Simulation summary

Q: What does WC give for neutral Sc_In in ScInN2 [C2/c] (32-atom cell, from the pure elements) (remark: doubtful: it includes the strain energy of another functional's geometry)?
A: The formation energy is -4.75 eV.

Task: estimate the DFT (r2SCAN) result for neutral v_Cu in YCuSi [P4/nmm] (24-atom cell, from the pure elements).
Answer: formation energy 0.97 eV

Q: What does MACE-MPA-0 (machine-learned potential) give for neutral v_Zn in LaSc2Zn [P4/mmm] (32-atom cell, from the pure elements)?
A: The formation energy is 1.53 eV.

Q: What does DFT (r2SCAN) give for the chalcopyrite InGaSb2 (110) surface (11.2 Å film)?
A: The computed E_gap is 0.78 eV.
As measured, bulk Ga0.5In0.5Sb (alloy, F-43m) has a band gap of 0.34 eV.

Task: estimate the hybrid DFT (HSE06) result for a (101) slab of rubidium hexachlorotellurate(IV) [I4/m] (5.9 Å film).
Answer: specific surface energy 0.05 J m⁻²

Q: What does TM give for In_Ga in Ti2Ru3Ga [P-3m1] (1 in 6) (remark: doubtful: it includes the strain energy of another functional's geometry)?
A: The energy of substitution is 1.15 eV.

Q: What does HISS give for the nickel(II) molybdate (110) surface [Cmcm] (4.7 Å film)?
A: The computed E_gap is 3.97 eV.
Measurements on bulk NiMoO4 (monoclinic alpha-NiMoO4, C2/m) find a band gap of 2.35 eV (powder, UV-Vis absorption).

Task: estimate the DFT-PBEsol result for Ta2MoWN2 [P4mm].
Answer: V/N 12.2 Å3/atom

Task: estimate the DFT-PBEsol result for MgSc2Co [P4/mmm].
Answer: V/N 19.0 Å3/atom

Q: What does r²SCAN+rVV10 give for Mg2CuAs2O8 [P-1]?
A: The maximum site-projected spin moment is 0.700 Bohr magnetons.

Task: estimate the DFT-PBEsol result for the barium nickel trioxide (11-20) surface [P6_3mc] (5.6 Å film).
Answer: specific surface energy 0.86 J m⁻²

Q: What does MS-B86bl give for neutral v_O (site 8 of 8) in ScAlNb2O8 [Cm] (36-atom cell, from the pure elements) (remark: doubtful: it includes the strain energy of another functional's geometry)?
A: The formation energy is 5.56 eV.

Task: estimate the DFT (r2SCAN) result for the Zr5Fe4Co (110) surface [P4/mmm] (6.6 Å film).
Answer: magnetization M 0.54 μ_B/atom

Task: estimate the HSEsol result for neutral v_P (site 2 of 2) in Sr8AsP5 [I-4] (28-atom cell).
Answer: near-Fermi-level density of states (DOS, window half-width ≈ 0.4 eV) 0.395 states/eV per atom

Task: estimate the SCAN result for the LiAuS2 (100) surface [C2/m] (13.4 Å film) (remark: doubtful: it includes the strain energy of another functional's geometry).
Answer: specific surface energy 0.24 J m⁻²

Task: estimate the DFT (r2SCAN) result for the MnNi3Ga2 (10-10) surface [P-3m1] (10.5 Å film).
Answer: ⟨dNN⟩ 2.425 angstrom, film thickness t from the outermost nuclear positions 9.391 angstrom and separation of the closest pair of atoms 2.316 angstrom

Task: estimate the DFT (r2SCAN) result for the Au3CuIn (001) surface [P2_1/c] (8.3 Å film) (remark: doubtful).
Answer: near-Fermi-level density of states (DOS, window half-width ≈ 0.2 eV) 0.348 states/eV per atom

Q: What does DFT (LDA) give for the Ru2Ir3Zn (110) surface [P4/mmm] (3.8 Å film)?
A: The near-Fermi-level density of states (DOS, window half-width ≈ 0.2 eV) is 1.748 states/eV per atom.

Task: estimate the PBEsol+DMFT result for Ti_Cd in wurtzite cadmium monosulfide [P6_3mc] (5.56% Ti).
Answer: largest long-lived d-shell local moment in the paramagnetic state 1.916 Bohr magnetons and highest instantaneous on-site magnetic moment of the d electrons 2.108 Bohr magnetons

Q: What does DFT (r2SCAN) give for EuCrO3 [Pnma] (remark: not the ground state)?
A: The magnetization M is 1.80 μ_B/atom.

Task: estimate the DFT (r2SCAN) result for the Cu3Ti-type Cu3Sn (001) surface (14.3 Å film).
Answer: ⟨dNN⟩ 2.592 angstrom, film thickness t from the outermost nuclear positions 13.10 angstrom and separation of the closest pair of atoms 2.478 angstrom

Q: What does DFT (LDA) give for the TaRh (101) surface [P4/mmm] (13.7 Å film)?
A: The workfunction is 4.71 eV.

Q: What does DFT-PBEsol give for Sc3NiZn2 [P2/m]?
A: The elastic Debye temperature θD is 370.6 K.

Task: estimate the DFT-PBEsol result for the layered perovskite SRO214 (001) surface (12.7 Å film).
Answer: computed E_gap 0.00 eV

Q: What does BEEF-vdW give for the (001) surface of Ti2Sn [Cmcm] (11.1 Å film)?
A: The computed E_gap is 0.00 eV.

Q: What does r²SCAN+rVV10 give for lanarkite (Pb2SO5) (remark: doubtful)?
A: The mh* (harmonic average over directions) is 1.833 m0.

Q: What does r²SCAN+SOC give for VSiTe [P4/nmm]?
A: The near-Fermi-level density of states (DOS, window half-width ≈ 0.4 eV) is 0.558 states/eV per atom.

Task: estimate the r²SCAN+SOC result for the (110) surface of PtAg [P4/nmm] (5.9 Å film).
Answer: near-Fermi-level density of states (DOS, window half-width ≈ 0.2 eV) 0.778 states/eV per atom

Q: What does TM give for a neutral Sn vacancy (site 1 of 3) in Sn3GeSi10 [R3m] (42-atom cell, from the pure elements) (remark: doubtful: it includes the strain energy of another functional's geometry)?
A: The formation energy is 1.71 eV.

Task: estimate the AM05 result for neutral H_i in Al3PAs2 [I-4m2] (30-atom cell) (remark: doubtful).
Answer: cell spin magnetic moment 0.407 Bohr magnetons and maximum site-projected spin moment 0.038 Bohr magnetons

Task: estimate the WC result for the indium monophosphide (001) surface [P4_2/mnm] (6.2 Å film).
Answer: computed E_gap 0.42 eV
When bulk InP (sphalerite, F-43m) is measured, the band gap is 1.35 eV (at Γ).

Q: What does DFT (r2SCAN) give for LaNi2AsN [Cmcm]?
A: The enthalpy of formation is -0.87 eV atom⁻¹.